Within WC, AuZn₂ (Fm3̄m, #225) is found to have a V/N of 18.0 A^3/atom.

Experimentally, AlSb (F-43m) has a volume of 28.86 Å³/atom (diffraction). AlSb (Immm) was studied in DFT (PBEsol), where its V/N equals 23.3 A^3/atom.

Within PET-OMat-S (machine-learned potential), GeSiO₄ (Cmmm, #65) (-0.75% (001) biaxial strain) is found to have a V/N of 8.8 A^3/atom.

Experimentally, FeBr2 (P-3m1) has a volume of 25.63 Å³/atom (293 K, diffraction). CdI2-type FeBr₂ (P3̄m1, #164) was studied in vdW-DF, where its V/N equals 27.2 A^3/atom.